First-principles data

Formula  Symmetry  Case  Functional  Remark  Result  lab value
Hf5N6Nb  P-3m1  -  MACE-MPA-0 (machine-learned potential)  -  elastic constant C44 149.9 GPa; Poisson's ratio νH in the Hill approximation 0.308; polycrystalline longitudinal sound velocity 5.900 km/s; isotropic aggregate VS 3.109 km/s; θD from elastic constants 457.8 K  -
Rh (rhodium metal)  -  -  GGA-PBE  -  elastic constant C44 187.1 GPa; isotropic aggregate VS 3.567 km/s; θD from elastic constants 488.4 K  C44 184 GPa (single crystal), transverse speed of sound 3470 m/s, Debye temperature 512 K (compiled low-temperature limit)
FeCo4Ni3  P-4m2  -  MACE-MPA-0 (machine-learned potential)  -  elastic constant C44 142.0 GPa; Poisson's ratio νH in the Hill approximation 0.281; polycrystalline longitudinal sound velocity 6.157 km/s; isotropic aggregate VS 3.398 km/s; θD from elastic constants 505.7 K  -
TaNbN2  P3m1  -  PET-OMAD-S (machine-learned potential)  -  elastic constant C44 42.54 GPa  -
CaHf2MgP4  P4/mmm  -  MACE-MPA-0 (machine-learned potential)  -  elastic constant C44 43.71 GPa; Poisson's ratio νH in the Hill approximation 0.245; polycrystalline longitudinal sound velocity 5.430 km/s; isotropic aggregate VS 3.157 km/s; θD from elastic constants 389.2 K  -
GeMn6Pb  P-6m2  -  SevenNet-0 (machine-learned potential)  -  elastic constant C44 24.27 GPa  -
Al3As3BiGa  R3m  -  r²SCAN  -  elastic constant C44 32.86 GPa; Poisson's ratio νH in the Hill approximation 0.259; polycrystalline longitudinal sound velocity 4.824 km/s; isotropic aggregate VS 2.751 km/s; θD from elastic constants 311.5 K  -
Al2PN  P-4m2  on the lattice of Ga2PN  GGA-PBE  doubtful: differences from other cells or methods may come from unequal k-meshes, smearings or other settings  elastic constant C44 84.05 GPa  -
Cd2Pb2S5Sn  R3m  -  PET-MAD-S 1.6 (machine-learned potential)  -  elastic constant C44 29.27 GPa; Poisson's ratio νH in the Hill approximation 0.334; polycrystalline longitudinal sound velocity 3.833 km/s; isotropic aggregate VS 1.915 km/s; θD from elastic constants 223.2 K  -
Mn6ZnGeC2  P4/mmm  -  PET-OMat-S (machine-learned potential)  -  elastic constant C44 54.60 GPa  -
Hf4Cr2BN  P-3m1  -  MACE-MPA-0 (machine-learned potential)  -  elastic constant C44 35.74 GPa; Poisson's ratio νH in the Hill approximation 0.313; polycrystalline longitudinal sound velocity 3.727 km/s; isotropic aggregate VS 1.944 km/s; θD from elastic constants 257.9 K  -
Zr2SiN4  I-42d  -  PET-OMAD-S+D3(BJ) (machine-learned potential)  -  elastic constant C44 110.9 GPa; Poisson's ratio νH in the Hill approximation 0.311; polycrystalline longitudinal sound velocity 7.519 km/s; isotropic aggregate VS 3.940 km/s; θD from elastic constants 569.9 K  -
BGaP2  P-4m2  lattice parameters set to InBP2 values  MACE-MPA-0 (machine-learned potential)  -  elastic constant C44 42.44 GPa; Poisson's ratio νH in the Hill approximation 0.203; polycrystalline longitudinal sound velocity 5.396 km/s; isotropic aggregate VS 3.295 km/s; θD from elastic constants 413.4 K  -
Fe3Li2NbO8  R-3m  -  MACE-MPA-0 (machine-learned potential)  not the ground state  elastic constant C44 47.55 GPa; Poisson's ratio νH in the Hill approximation 0.296; polycrystalline longitudinal sound velocity 6.602 km/s; isotropic aggregate VS 3.554 km/s; θD from elastic constants 522.1 K  -
Ru2Sn2Th  I4/mmm  -  PET-OMat-S (machine-learned potential)  -  elastic constant C44 31.44 GPa; Poisson's ratio νH in the Hill approximation 0.387  -
1T-tin(IV) sulfide  -  -  PET-OMAD-S+D3(BJ) (machine-learned potential)  -  elastic constant C44 16.19 GPa; Poisson's ratio νH in the Hill approximation 0.254  -
KNaNbO6Ta  R3  -  MACE-MPA-0 (machine-learned potential)  -  elastic constant C44 22.08 GPa; Poisson's ratio νH in the Hill approximation 0.271; polycrystalline longitudinal sound velocity 4.782 km/s; isotropic aggregate VS 2.680 km/s; θD from elastic constants 362.4 K  -
rock-salt zirconium mononitride  Fm-3m  -  r²SCAN  -  elastic constant C44 128.6 GPa; Poisson's ratio νH in the Hill approximation 0.247; polycrystalline longitudinal sound velocity 8.132 km/s; isotropic aggregate VS 4.713 km/s; θD from elastic constants 678.8 K  C44 138 GPa (295 K, neutron scattering), Poisson's ratio 0.25, Debye temperature 515 K (B1, calorimetric, computed per mole of metal atoms only, low-temperature specific heat)
YScAlN3  P3m1  -  PET-MAD-S 1.6 (machine-learned potential)  -  elastic constant C44 129.1 GPa; Poisson's ratio νH in the Hill approximation 0.235; polycrystalline longitudinal sound velocity 8.426 km/s; isotropic aggregate VS 4.957 km/s; θD from elastic constants 727.5 K  -
C3HfTa2  I4/mmm  -  PET-OMat-S (machine-learned potential)  -  elastic constant C44 158.6 GPa; Poisson's ratio νH in the Hill approximation 0.227; polycrystalline longitudinal sound velocity 6.235 km/s; isotropic aggregate VS 3.706 km/s; θD from elastic constants 539.5 K  -
In2SbP  P-4m2  -  r²SCAN+D3(BJ)-ATM  -  elastic constant C44 33.47 GPa; Poisson's ratio νH in the Hill approximation 0.293; theoretical Vickers hardness (Hv, empirical model) 4.061 GPa; polycrystalline longitudinal sound velocity 4.155 km/s; isotropic aggregate VS 2.249 km/s; θD from elastic constants 240.9 K  -
Cd2In2O5  P6_3/mmc  -  MACE-MPA-0 (machine-learned potential)  -  elastic constant C44 23.18 GPa; Poisson's ratio νH in the Hill approximation 0.398; polycrystalline longitudinal sound velocity 4.842 km/s; isotropic aggregate VS 1.998 km/s; θD from elastic constants 270.9 K  -
AgNO3  R3c  -  SevenNet-0 (machine-learned potential)  -  elastic constant C44 4.61 GPa; Poisson's ratio νH in the Hill approximation 0.432; polycrystalline longitudinal sound velocity 3.255 km/s; isotropic aggregate VS 1.128 km/s; θD from elastic constants 159.1 K  -
NiSiTi  P-62m  -  SevenNet-0 (machine-learned potential)  -  elastic constant C44 59.78 GPa  -